Simulation summary

trigonal CdNa2STe (P3m1, No. 156) / GGA-PBEsol / average electron effective mass: 0.13 m0
monoclinic CdAg2GeSe3Te (Cm, No. 8), under uniaxial strain of -0.5% in the [100] direction / r²SCAN / V/N: 27.7 Å^3/atom
triclinic KPH (P1, No. 1), under uniaxial strain of +1.5% in the [100] direction / r²SCAN / V/N: 25.5 Å^3/atom
triclinic Al7N3Sb2As2 (P1, No. 1) / HSE / calculated direct band gap: 1.492 eV / optical transition energy (median): 4.646 eV
β-InSe (P63/mmc), started as P63/mmc / PET-MAD-S 1.6+D3(BJ) (machine-learned potential) / bulk modulus B_0: 29 GPa [measured: InSe (3-layer polytype, R3m): bulk modulus 35 GPa (ultrasonic measurement)]
triclinic C4Cl4S3 (P-1, No. 2), at 3 GPa / r2SCAN+D3(BJ) / calculated direct band gap: 1.863 eV
orthorhombic BiAgF4 (Pmn21, No. 31) / GGA-PBEsol (remark: doubtful) / m_h* (harmonic average over directions): 5.351 m0
SiSe2 (P-3m1) / r2SCAN+D3(BJ) / calculated direct band gap: 1.482 eV
ε-SnCu3 (Pmmn, No. 59) / BEEF-vdW / formation enthalpy: 0.01 eV/atom [measured: formation enthalpy -32.8 kJ/mol (orthorhombic Cu3Ti type)]
rhombohedral AlIn4AsSb4 (R3m, No. 160), under biaxial strain of -1.5% in the (0001) plane / r2SCANh / calculated band gap E_g: 0.18 eV
rhombohedral AgNaC2N2 (R-3m, No. 166) / PET-MAD-S 1.6 (machine-learned potential) (remark: without LO-TO splitting) / highest Γ-point phonon frequency: 2155 cm-1
trigonal SnTi4S7Se3 (P3m1, No. 156), using the Hf4SnS7Se3 cell parameters / HSE06+D3(BJ) / calculated direct band gap: 0.877 eV